[DFT-PBE] (010) GaAlN2 surface [Cm], 7.9 Å film: conduction band minimum below the vacuum level = 3.61 eV
[PBE0@PBE] (100) KLaPdO3 surface [C2/m], 13.0 Å film: conduction band minimum below the vacuum level = 1.78 eV
[SCAN] (100) BaBiO2Br surface [I4mm], 4.1 Å film: conduction band minimum below the vacuum level = 2.78 eV
[PBE+D3(BJ)] ZrS2 [P6_3mc], nanosheet, 2 layers: conduction band minimum below the vacuum level = 5.32 eV
[r2SCAN+rVV10] 3R-MoSe2 [R3m], sheet, 3 layers (remark: doubtful): conduction band minimum below the vacuum level = 4.20 eV
[DFT-PBE] orthorhombic GeS [Pnma], nanosheet, 1 layer: conduction band minimum below the vacuum level = 3.28 eV; vs experiment: GeS (Pnma): electron affinity = 4.11 eV (photoemission ionisation energy minus band gap)
[DFT-PBE] MgSiN2 [R3m], (11-20) surface, 7.7 Å film: conduction band minimum below the vacuum level = 3.33 eV
[DFT-PBEsol] SnSiO4 [Pmn21], (100) surface, 6.0 Å film (remark: doubtful: the cells may differ in a second way, such as a distortion that only some of them made, so their differences needn't come from the stated change): conduction band minimum below the vacuum level = 6.18 eV